ordered Mg0.5Zn0.5Rh (space group P4/mmm, #123), neutral Rh-on-Mg antisite (Rh_Mg), 32-atom cell / DFT (r2SCAN) / density of states N(E) averaged over approximately EF ± 0.4 eV: 0.718 states/eV per atom
nickel (space group R-3m, #166) / BEEF-vdW / density of states N(E) averaged over approximately EF ± 0.2 eV: 1.752 states/eV per atom / ⟨vF⟩: 2.165 10⁵ m/s / spin polarisation near the Fermi level: -81.79 % / maximum spin magnetic moment on a single atom: 0.642 μB [experiment: Ni (Fm-3m): ordered moment 0.6 μB (for Ni, reduced to saturation at 0 K)]
In3PtMg12 (space group P4/mmm, #123), Sn substituting for In (Sn_In) (site 2 of 2), 1 in 6 / AM05 / density of states N(E) averaged over approximately EF ± 0.4 eV: 0.404 states/eV per atom
GaZnZr4 (space group I422, #97), neutral Ga-on-Zr antisite (Ga_Zr), 24-atom cell / hybrid DFT (HSE06) / density of states N(E) averaged over approximately EF ± 0.4 eV: 0.742 states/eV per atom
C15 Co2Nb / hybrid DFT (HSE06) / theoretical energy band gap: 0.00 eV [experiment: band gap 0 eV (MgCu2 type, a metal, no gap)]
TiMoN (space group P4/nmm), (100) surface, 6.1 Å film / DFT (PBEsol) / γ_surf: 2.96 J/m^2
GaAlAu2Ge2Se8 (space group C2, #5) / DFT (r2SCAN) (remark: doubtful) / hole conductivity effective mass (directional harmonic mean): 0.299 m_0
AgScF4 (110) surface (space group P21/c, #14), 9.7 Å film / PET-MAD-S 1.6 (machine-learned potential) / γ_surf: 0.51 J/m^2
Ga2Zn2Pt2Sc (0001) surface (space group R-3m, #166), 6.9 Å film / r²SCAN+SOC (remark: doubtful: it includes the strain energy of another functional's geometry) / γ_surf: 1.28 J/m^2
H4MnPO5F (space group P-1, #2) / r²SCANh / theoretical largest eigenvalue gap in the neighborhood of the Fermi level: 4.490 eV / theoretical highest occupied to lowest unoccupied eigenvalue gap: 4.490 eV / maximum spin magnetic moment on a single atom: 4.619 μB
V2TiZrN4 (space group R3m, #160), Ni substituting for vanadium (Ni_V) (site 1 of 4), 25% Ni / PBEsol+DMFT / largest paramagnetic-state d-shell local moment at long times: 1.728 μB / max. instantaneous d moment: 1.996 μB
Y3AsS2 (10-10) surface (space group P-3m1, #164), 6.8 Å film / PET-OMAD-S (machine-learned potential) / γ_surf: 1.28 J/m^2
MoNi2Si3 (space group Pmc21), V substituting for Mo, 1 in 4 / DFT (r2SCAN) / substitutional energy: 0.14 eV
NbTa4C4 (001) surface (space group I4/m, #87), 4.4 Å film / DFT (r2SCAN) / γ_surf: 2.11 J/m^2
PdZrSi (space group Pnma, #62), Nb substituting for Zr (Nb_Zr), 1 in 8 / DFT (r2SCAN) / a: 6.600 Å / lattice parameter b: 3.887 Å / cell length c: 7.589 Å / average of the 15 shortest interatomic distances from the doping site: 3.033 Å / relative change in mean atomic volume: -1.138 %
Sn3S4Se2 (space group R3, #146) / r²SCAN+D3(BJ) / ΔEf: -0.54 eV atom⁻¹